Compound, Symmetry, System, lab value, Functional, Remark, Effective mass of electrons [m_e]
Sr2Y2O4IBr, P4mm, 1 + 1 superlattice, -, DFT-r2SCAN, -, 0.51
SiGeS4, I-4, 1 + 1 superlattice, -, DFT-HSE06, -, 1.06
Sr2Sb2O4BrCl, Pm, 1 + 1 superlattice, -, DFT-r2SCAN, -, 1.01
NaSrZnBi, F-43m, -, -, DFT-HSE06, -, 0.19
KNaCu2TeSe, P-3m1, 2 + 2 superlattice, -, TASK, -, 0.18
BaCaZn2Bi2H2, Pm, 1 + 1 superlattice, -, DFT-PBEsol, -, 0.04
Sr2CuBi, Fm-3m, -, -, mBJ, doubtful: the gap is so narrow that the bands may be inverted, 0.16
ZrTiSi2O8, I-4m2, 1 + 1 superlattice, -, DFT-PBEsol, doubtful, 3.40
ZnGa2Se2S2, Cmm2, 1 + 1 superlattice, -, DFT-r2SCAN, -, 0.20
RbScSeS, Pm, 1 + 1 superlattice, -, revTPSS, -, 0.73
Ag2InGaO4, P2/m, 1 + 1 superlattice, -, DFT-r2SCAN, -, 0.32
CsHTe, P21/m, -, -, DFT-HSE06, -, 0.40
ScSF, P4/nmm, -, -, DFT (LDA), -, 0.46
Pb2H2O2ClBr, P3m1, -, -, DFT (LDA), -, 0.49
Pb3Se2I2, C2/m, -, -, DFT-r2SCAN, -, 0.37
InAl2GaAs2Sb2, P1, -, -, DFT-r2SCAN, doubtful, 0.08
Pb2Sn2TeSSe2, Cm, 2 + 2 superlattice, -, rev-vdW-DF2, doubtful, 0.21
PNBrCl, Cm, 2 + 2 superlattice, -, PBEsol+D3(BJ), doubtful, 3.19
MgAsP, I212121, 1 + 1 superlattice, -, SG4, -, 0.17
CdHgC2N4, R-3m, 1 + 1 superlattice, -, r2SCAN+D3(BJ), -, 0.64
ZrSnPt2S2Se6, Pm, 2 + 2 superlattice, -, rev-vdW-DF2, -, 0.58
Ba2SrMgS4, P2/m, -, -, GLLB-SC, -, 0.48
wurtzite gallium nitride, P63mc, -, electron mass 0.2 m_e, vdW-DF-cx, -, 0.15
SrCaO2, R-3m, 2 + 2 superlattice, -, DFT-HSE06, -, 0.54
Ca2MoWO8, P2/c, 2 + 2 superlattice, -, MVS, -, 3.45
B2AsP, P-4m2, 4 + 4 superlattice, -, MGGAC, -, 0.34
rhombohedral cesium germanium triiodide, -, -, -, optB86b-vdW, "doubtful: the k-mesh, or the interpolation on it, may be too coarse", 0.24
zinc metasilicate (ZnSiO3), R3c, -, -, DFT-PBEsol, -, 0.32
Rb2Pt3Se2S2, Fmm2, 1 + 1 superlattice, -, DFT-PBEsol, doubtful, 0.74
SrY2Se2S2, P2/m, 3 + 3 superlattice, -, DFT-r2SCAN, -, 0.46
MgCdZn2Se4, Pmm2, -, -, vdW-DF-C09, -, 0.12
InGaP2, Cmmm, 3 + 3 superlattice, "InGaP2 (alloy, F-43m): electron mass 0.092 m_e (film, optically detected cyclotron resonance)", mBJ, doubtful, 0.37